First-principles data

1. TiSiC₂ (P3m1, #156), 6 GPa: DFT-r2SCAN average volume per atom 11.3 A^3/atom
2. BaAu₃Ga intermetallic (I4mm, #107), same cell size and shape as BaAu₃Si: optB88-vdW near-Fermi-level density of states (DOS, window half-width ≈ 0.2 eV) 0.470 states/eV per atom
3. HfZrTi₂Ni₄Ge₄ (Pm, #6): PET-OMat-S (machine-learned potential) VRH shear modulus G 79.50 GPa, aggregate Young's modulus Y (VRH) 199.8 GPa, Γ-point frequency of the computational cell's topmost phonon branch 279.5 cm^-1, ΔH_mix relative to HfTiNi₂Ge₂ (R3m) and ZrTiNi₂Ge₂ (R3m) 0.226 meV/atom, ν_VRH 0.256, isotropic aggregate VP 5.609 km s⁻¹
4. hafnium scandium nitride (Hf₂ScN) (P6₃/mmc, #194): PET-OMat-S (machine-learned potential) formation energy from the elements -0.90 eV/atom
5. rhodium oxide (RhO₂) (R-3m, #166): r2SCAN+D3(BJ) near-Fermi-level density of states (DOS, window half-width ≈ 0.4 eV) 0.785 states/eV per atom, Γ-point frequency of the computational cell's topmost phonon branch 544.6 cm^-1
6. hafnium scandium titanium arsenide (Hf₃ScTi₄As₄) (I4mm, #107), same cell size and shape as Hf₃ScTi₄P₄: DFT-r2SCAN near-Fermi-level density of states (DOS, window half-width ≈ 0.4 eV) 0.498 states/eV per atom
7. Ba₂AsI (R3m, #160): r2SCAN0 calculated direct gap Eg,dir 2.868 eV
8. fluorite-type NiSi₂, biaxial ε∥ = -2.25%, (110) plane: GFN1-xTB (tight binding) strain energy 3.719 meV/atom, mean biaxial stress (tension positive) -1.407 GPa
9. MgGa₂Se₃Te (P1, #1), uniaxial strain ε = +0.75% along [010]: DFT-HSE06 calculated Eg 2.57 eV
10. Y2MgAl (P4/mmm), on the lattice of Y2ZnAl: rSCAN near-Fermi-level density of states (DOS, window half-width ≈ 0.2 eV) 0.553 states/eV per atom, average Fermi velocity 3.363 10⁵ m/s
11. magnesium gold antimonide (MgAuSb) (F-43m, #216): WC near-Fermi-level density of states (DOS, window half-width ≈ 0.2 eV) 0.186 states/eV per atom, average Fermi velocity 7.138 10⁵ m/s
12. potassium copper carbide (KCuC₂) (P4/mmm, #123): MACE-MPA-0 (machine-learned potential) (remark: without LO-TO splitting) maximum zone-center phonon frequency (no LO-TO splitting) 1901 cm^-1 [measured: KCuC2 (P42/mmc): highest zone-centre phonon 1959 cm⁻¹ (powder, Raman)]
13. CsLi₂Bi intermetallic (Pmmn, #59): DFT-HSE06 bulk modulus 15 GPa
14. cesium rubidium lead bromide (CsRb₃Pb₄Br₁₂) (Pm, #6): DFT-r2SCAN electron effective mass m* 0.65 mₑ
15. 2H-WSe₂: HSE06+D3 average volume per atom 20.2 A^3/atom [measured: volume 20.26 Å³/atom (diffraction)]
16. AlB2-type ScB₂, uniaxial strain ε = +3% along [0001]: rVV10 (remark: without LO-TO splitting) maximum zone-center phonon frequency (no LO-TO splitting) 751 cm^-1